First-principles data

| Compound | Symmetry | System | observed | Theory | Remark | Net magnetic moment [μB per atom] |
|---|---|---|---|---|---|---|
| barium erbium palladium oxide (BaEr2PdO5) | No. 71 | - | - | GGA-PBEsol | - | 0.52 |
| Ti-Au compound TiAu2 | No. 139 | +1.5% equibiaxial strain in (110), other strain components zero | - | r2SCAN meta-GGA | - | 0.20 |
| indium ruthenium aluminum oxide (In2RuAlO6) | No. 148 | - | - | r2SCAN meta-GGA | - | 0.10 |
| cubic perovskite AgF3Ni | No. 221 | - | - | DFT-LDA | - | 0.00 |
| Co | No. 225 | uniaxial strain ε = -1% along [001] | unstrained Co (close-packed cubic, Fm-3m): saturation moment per atom 1.7 μB | MGGAC | - | 1.81 |
| Mn-Ag-Cu-Al compound MnAgCuAl | No. 216 | - | - | mBEEF | - | 0.98 |
| neptunium bromide (NpBr3) | No. 176 | - | - | r²SCAN-L | - | 1.00 |
| CuPbMg2O4 | Pmm2 | on the lattice of CdPbMg2O4 | - | DFT-LDA | - | 0.00 |
| neptunium palladium silicide (NpPd2Si2) | No. 139 | +3.6% equibiaxial strain in (110), other strain components zero | - | DFT-LDA | not the ground state | 0.76 |
| chromium niobium vanadium oxide (Cr2NbVO8) | No. 47 | - | - | GGA-PBEsol | - | 0.50 |
| cesium rhenium fluoride (Cs2ReF6) | No. 164 | (0001)-plane biaxial strain: +1.5% | - | mBJ | - | 0.33 |
| V-Ga compound V3Ga | No. 223 | lattice fixed to that of Mo3Ga | - | GGA-PBEsol | - | 0.31 |
| Hf-Cr-Ni compound Hf2CrNi | No. 123 | lattice fixed to that of Hf2CrPt | - | DFT-LDA | doubtful | 0.23 |
| GdNbO4 | C2/c | +3% biaxial strain in the (001) plane | - | r2SCAN meta-GGA | - | 1.17 |
| magnesium manganese fluoride (MgMnF6) | No. 225 | parallel magnetic moments | - | r2SCAN meta-GGA | - | 0.38 |
| barium lutetium ruthenium oxide (Ba2LuRuO6) | No. 225 | initially in the Fm-3m phase | - | SOGGA | - | 0.29 |
| Co4Fe4Ge3Si | No. 8 | - | - | HSE06 hybrid DFT | - | 1.31 |
| CuAu-type NiPt | - | [001]–[100] shear strain: +4.5% | unstrained Ni0.5Pt0.5 (alloy, Fm-3m): saturation moment per atom 0.22 μB (average moment per atom) | WC | - | 0.49 |
| Co7CuN2 | P4/mmm | - | - | GGA-PBEsol | - | 1.00 |
| vanadium indium gallium oxide (V3InGa2O9) | No. 4 | - | - | PBE+U | - | 0.40 |
| Cr-Pt compound CrPt3 | No. 139 | up-up-down-down spin configuration | Cr0.25Pt0.75 (Pm-3m): saturation moment per atom 0.63 μB (spontaneous magnetization) | DFT-LDA | - | 0.00 |
| Cr-Au-Ni compound CrAu2Ni | No. 119 | uniaxial strain ε = -3.6% along [110] | - | GGA-PBEsol | - | 0.00 |
| Ru-Ni-Cu compound Ru5NiCu4 | No. 156 | - | - | v2-sregTM | - | 0.12 |
| thallium praseodymium sulfide (TlPrS2) | No. 166 | lattice fixed to that of KPrS2 | - | HSE06 hybrid DFT | - | 0.50 |
| Fe-Co-Pt compound FeCo4Pt | No. 191 | [0001]–[11-20] shear strain: +3% | - | HISS | - | 1.86 |
| chromium indium telluride (CrInTe4) | No. 10 | - | - | r2SCAN meta-GGA | - | 0.00 |
| CrO6RbTe | No. 149 | - | - | HSE06 hybrid DFT | - | 0.11 |
| CaCrF6 | R-3m | on the lattice of SrCrF6 | - | rSCAN | - | 0.25 |
| isoferroplatinum (FePt3) | - | - | FePt3 (disordered, Fm-3m): saturation moment per atom 1 μB (disordered by plastic deformation, 24.9 at.% Fe) | WC | not the ground state | 1.08 |
| gadolinium molybdenum oxide (Gd2MoO2) | No. 139 | uniaxial strain ε = -1% along [001] | - | r²SCAN-L | - | 3.58 |
| Eu-Au compound EuAu | No. 63 | (001)-plane biaxial strain: +1.6% | - | GGA-PBEsol | - | 3.56 |
| FeB | Cmcm | +1.5% uniaxial strain along [010] | unstrained FeB (FeB type, Pnma): saturation moment per atom 0.56 μB (bulk magnetic measurements) | r²SCAN-L | - | 0.73 |